When tetragonal TaVWSi6 (I4mm, #107) is calculated with DFT (PBEsol), the lattice constant a is 3.191 Å, the lattice constant c is 23.76 Å, the density is 8.020 g/cm³, the mean distance to the nearest neighbour is 2.565 Å and the shortest distance between two atoms is 2.484 Å.
When GaAlP2 (Pmn21) (under +1.5% of biaxial strain in the (001) plane) is calculated with DFT (PBEsol), the lattice constant a is 3.916 Å, the lattice constant b is 7.831 Å and the lattice constant c is 5.372 Å.
When hexagonal MgPb2 (P-6m2, #187) is calculated with DFT (PBEsol), the lattice constant a is 3.472 Å and the lattice constant c is 15.71 Å.
When Ge2MnTe4 (R3m) is calculated with rev-vdW-DF2, the lattice constant a is 4.026 Å, the lattice constant c is 40.03 Å, the density is 6.299 g/cm³, the mean distance to the nearest neighbour is 2.763 Å and the mean spacing of the layers is 13.34 Å.
When an antimony-for-zirconium substitution in tetragonal Sr2ZrTiO6 (I4/m, #87) (sublattice concentration 1/4) is calculated with DFT (PBEsol), the lattice constant a is 5.597 Å, the lattice constant c is 8.070 Å and the change in volume per atom is -0.304 %.
When orthorhombic VNbO4 (Pmma, #51) is calculated with DFT (PBEsol), the lattice constant a is 3.894 Å, the lattice constant b is 6.132 Å, the lattice constant c is 8.838 Å, the density is 3.272 g/cm³, the mean distance to the nearest neighbour is 1.859 Å and the mean distance from Nb to its 5 nearest neighbours is 1.955 Å.
We ran DFT (r2SCAN) on fluorite cadmium(II) fluoride and found that its lattice constant a is 5.404 Å, its density is 6.332 g/cm³, its mean distance to the nearest neighbour is 2.340 Å and its shortest distance between two atoms is 2.340 Å. Experiment gives it a = 5.398 Å (CaF2 type, powder, 303 K, X-ray diffraction) and a density of 6.33 g/cm³ (298 K).
We ran DFT (PBEsol) on ZnGePAs (R3m) and found that its lattice constant a is 3.919 Å, its lattice constant c is 19.10 Å, its density is 4.783 g/cm³, its mean distance to the nearest neighbour is 2.343 Å and its shortest distance between two atoms is 2.278 Å.
We ran rVV10 on a vanadium-for-zirconium substitution in monoclinic ZrS3 (zirconium trisulfide) (P2_1/m, #11) (12.5% V-doped, under +2% (001) epitaxial strain) and found that its lattice constant a is 5.290 Å, its lattice constant b is 3.746 Å, its lattice constant c is 8.884 Å, its mean distance from the doped site to its 8 nearest neighbours is 2.569 Å and its change in volume per atom is -0.595 %.
When a copper-for-zinc substitution (site 7 of 7) in monoclinic ordered Mg0.125Zn0.875O (Pm, #6) (7.14% Cu doping) is calculated with DFT (PBE), the lattice constant a is 7.758 Å, the lattice constant b is 3.289 Å, the lattice constant c is 7.767 Å, the mean distance from the doped site to its 4 nearest neighbours is 2.013 Å and the change in volume per atom is -0.149 %.
When a bismuth-for-selenium substitution in trigonal ZrTiS3Se (P3m1, #156) (sublattice concentration 1/4) is calculated with r2SCAN+D3(BJ), the lattice constant a is 3.544 Å, the lattice constant c is 11.94 Å, the mean distance from the doped site to its 3 nearest neighbours is 3.083 Å and the change in volume per atom is 0.535 %.
When a hafnium-for-zirconium substitution in tetragonal CoZrP2 (P4/nmm, #129) (12.5% Hf doping) is calculated with DFT (PBE), the lattice constant a is 3.599 Å, the lattice constant c is 8.875 Å, the mean distance from the doped site to its 12 nearest neighbours is 2.815 Å and the change in volume per atom is -0.264 %.
When FeCr2S4 (Fd-3m) is calculated with DFT (PBEsol), the lattice constant a is 9.696 Å. When it is measured, a = 9.966 Å (daubreeite, spinel type, 298 K, X-ray diffraction).
We ran DFT (LDA) on trigonal WCoAl (P3_112, #151) and found that its lattice constant a is 4.572 Å, its lattice constant c is 6.396 Å, its density is 11.61 g/cm³, its mean distance to the nearest neighbour is 2.559 Å and its shortest distance between two atoms is 2.547 Å.
When Ta2PdSe6 (C2/m) is calculated with r2SCAN+D3(BJ), the lattice constant a is 12.56 Å, the lattice constant b is 3.381 Å, the lattice constant c is 10.47 Å, the density is 7.838 g/cm³, the mean distance to the nearest neighbour is 2.525 Å and the β of the conventional cell is 116.2 °. As measured, it has a = 12.418, b = 3.369, c = 10.395 Å (layered monoclinic, single crystal, 100 K, synchrotron single-crystal XRD, on the paper's own axes).
When a chlorine-for-oxygen substitution (site 6 of 8) in monoclinic HfZr2TiO8 (Pm, #6) (sublattice concentration 1/16) is calculated with DFT (PBEsol), the lattice constant a is 6.328 Å, the lattice constant b is 3.962 Å, the lattice constant c is 9.351 Å, the mean distance from the doped site to its 2 nearest neighbours is 2.540 Å and the change in volume per atom is -1.131 %.